| Formula | Space group | System | Theory | Remark | Result | experiment |
|---|---|---|---|---|---|---|
| VWSi2C4 | P3m1 | - | WC | doubtful: it includes the strain energy of another functional's geometry | E_f 0.09 eV atom⁻¹ | - |
| TiCuSiP | P4/nmm | - | r2SCAN | - | density 5.186 g/cm^3; mean NN distance 2.462 angstrom; unit-cell parameter a 3.469 angstrom; unit-cell edge length c 9.070 angstrom; mean distance between the titanium site and the 12 closest atoms 2.772 angstrom | - |
| Mg2Zn4Se5Te | Cm | - | M11 | - | calculated E_g 7.10 eV | - |
| C24H12B2N4S4 | P-1 | - | r2SCAN+D3(BJ) | - | unit-cell parameter a 7.810 angstrom; unit cell dimension b 8.370 angstrom; unit-cell edge length c 9.544 angstrom; density 1.503 g/cm^3; mean NN distance 1.232 angstrom; shortest center-to-vertex distance in the C coordination polyhedron 1.081 angstrom | a = 7.803, b = 7.855, c = 9.867 Å (173 K, X-ray diffraction, on the paper's own axes) |
| SbTeSe3 | P21/m | at 6 GPa | HSE06 | - | calculated E_g 0.00 eV | - |
| UCu2Si2 | P4/nmm | - | r2SCAN | - | electronic DOS in a window of about ±0.2 eV centered on the Fermi energy 0.676 states/eV per atom; spin polarization near the Fermi level 53.68 %; maximum atom-resolved spin moment 2.290 Bohr magnetons | UCu2Si2 (I4/mmm): ordered moment 2 μB (for U, neutron powder diffraction) |
| CoNi2Cu3Al6 | Pm | - | PBEsol | - | E_f -0.45 eV atom⁻¹ | - |
| Ti2HfMoC4 | C2/m | - | optB86b-vdW | - | electronic DOS in a window of about ±0.2 eV centered on the Fermi energy 0.340 states/eV per atom | - |
| B2S2O9 | C2 | - | HSE06+D3 | - | calculated direct band gap 9.539 eV; hole effective mass m_h* harmonically averaged over directions 2.658 m_e | - |
| CaMn2P2 | I4/mmm | (001) in-plane biaxial strain of -0.5% | PBEsol | - | unit-cell parameter a 3.793 angstrom; unit-cell edge length c 9.941 angstrom; density 4.922 g/cm^3; mean NN distance 2.378 angstrom; shortest center-to-vertex distance in the Ca coordination polyhedron 2.989 angstrom; maximum distance from Ca to its first-shell neighbors 3.126 angstrom | - |
| ordered TiS1.25Te0.75 | P3m1 | - | r2SCAN+D3(BJ) | - | electronic DOS in a window of about ±0.4 eV centered on the Fermi energy 0.454 states/eV per atom | - |
| CoNi2Zn | P4/mmm | - | PBEsol | - | E_f -0.10 eV atom⁻¹ | - |
| ZnCu7 | Fm-3m | - | PBEsol | - | lowest zone-centre optic mode frequency (negative when imaginary) 107.5 1/cm | - |
| PbZnSeTe | Cc | - | LDA | doubtful: it includes the strain energy of another functional's geometry | E_f -0.36 eV atom⁻¹ | - |
| MgCdSeTe | R3m | (10-10) in-plane biaxial strain of +2% | HSE06 | - | average volume per atom 31.5 Å³ per atom | - |
| C4H7BrINTe2 | Cc | at 9 GPa | PBEsol | - | electron band mass 0.85 m_e | - |
| Fe2TeSeS2 | Pm | at 12 GPa | PBEsol | - | electronic DOS in a window of about ±0.2 eV centered on the Fermi energy 0.129 states/eV per atom | - |
| I2Br | C2 | +0.5% uniaxial strain parallel to [100] | HSE06+D3 | doubtful: it relaxed to a cell whose proportions differ from the given one's by over 8% | calculated E_g 2.25 eV | - |
| antiperovskite FeCo3N | - | -1.2% uniaxial strain parallel to [110] | PET-OMat-S (machine-learned potential) | - | average volume per atom 10.4 Å³ per atom | - |
| Ir3PtAl4 | P2/m | - | PBEsol | - | electronic DOS in a window of about ±0.2 eV centered on the Fermi energy 0.346 states/eV per atom | - |
| CrFe3S4 | P-43m | - | LDA | - | calculated E_g 0.00 eV | - |
| Co5Ru4 | I4/mmm | at the lattice parameters of Co5Pt4 | PBEsol | - | reflectance R at λ = 589 nm 73.78 %; refractive index n (λ = 589 nm) 2.998; k at 589 nm 5.455; refractive index n (λ = 193 nm) 0.880; k at 193 nm 2.161 | - |
| InSnSb | P63mc | - | HSE06 | - | calculated E_g 0.00 eV | - |
| Ba2MnP2O8 | C2/m | (001) in-plane biaxial strain of +0.8% | HISS | - | hole effective mass m_h* harmonically averaged over directions 1.726 m_e; maximum atom-resolved spin moment 4.386 Bohr magnetons; elastic strain energy 0.983 meV atom⁻¹; average of the two in-plane principal stresses (tension taken as positive) 1.185 GPa | - |